First-principles data

r²SCAN+rVV10 gives (H3O)Cl3 (R3m, rhombohedral) a volume of 21.8 Å³ per atom.

DFT-r2SCAN gives EuZrN2 (R-3m, rhombohedral) a volume of 13.9 Å³ per atom.

DFT-r2SCAN predicts that Al3BO6 (Pmn21, orthorhombic) has a volume of 8.4 Å³ per atom.

DFT-r2SCAN predicts that terbium sesquioxide (R-3c, rhombohedral) has a volume of 14.8 Å³ per atom. Experiment gives Tb2O3 (C2/m) a volume of 14.19 Å³/atom (diffraction).

DFT-r2SCAN gives manganese(II) selenide (P6422, hexagonal) a volume of 22.4 Å³ per atom. In experiments on MnSe (P63mc), the volume is 24.70 Å³/atom (diffraction).

DFT-r2SCAN predicts that Cr3IrO7F (Amm2, orthorhombic) has a volume of 10.0 Å³ per atom.

DFT-r2SCAN gives NaInPb2 (P4/mmm) a volume of 27.9 Å³ per atom.

r²SCAN+rVV10 gives Rb3NaSe2 (Ibam) a volume of 35.7 Å³ per atom.

r²SCAN+rVV10 gives Rb2CrF6 (P-3m1, trigonal) a volume of 15.1 Å³ per atom. In experiments on Rb2CrF6 (Fm-3m), the volume is 17.20 Å³/atom (diffraction).

DFT-r2SCAN predicts that PtPb2 (Pnnm) has a volume of 26.4 Å³ per atom.

r²SCAN+rVV10 predicts that Ba3FeS5 (I4/mcm) has a volume of 26.4 Å³ per atom. When Ba3FeS5 (Pnma) is measured, the volume is 27.94 Å³/atom (diffraction).

DFT-r2SCAN gives SrScCl5 (P21/c, monoclinic) a volume of 28.1 Å³ per atom.

r²SCAN+rVV10 predicts that CdHfS3 (R-3) has a volume of 21.8 Å³ per atom.

DFT-PBE gives YMgGa (Pnma) a volume of 23.0 Å³ per atom. As measured, YMgGa (P-62m) has a volume of 22.47 Å³/atom (293 K, diffraction).

DFT-r2SCAN predicts that NiIrB (Fdd2) has a volume of 11.1 Å³ per atom.

DFT-r2SCAN gives RbAgH2 (Immm, orthorhombic) a volume of 20.5 Å³ per atom.

r²SCAN+rVV10 predicts that LiAgAl2Te4 (I-4, tetragonal) has a volume of 29.9 Å³ per atom.

DFT-PBE gives Ti2Al5Si (P4/mmm, tetragonal) a volume of 15.5 Å³ per atom.

DFT-r2SCAN predicts that ThIrGa (P-62m, hexagonal) has a volume of 20.6 Å³ per atom.

DFT-r2SCAN gives TaRh2Zn (Fm-3m, cubic) a volume of 14.6 Å³ per atom.

DFT-r2SCAN gives Ca2PN3 (Cmce, orthorhombic) a volume of 12.5 Å³ per atom.

r²SCAN+U gives Co3MnF12 (P-1, triclinic) a volume of 12.1 Å³ per atom.

r²SCAN+U gives titanium(III) chloride (P-1, triclinic) a volume of 28.7 Å³ per atom. In the lab, TiCl3 (R-3) shows a volume of 24.04 Å³/atom (diffraction).

DFT-r2SCAN predicts that Cs2PtIrO4 (C2/m, monoclinic) has a volume of 21.8 Å³ per atom.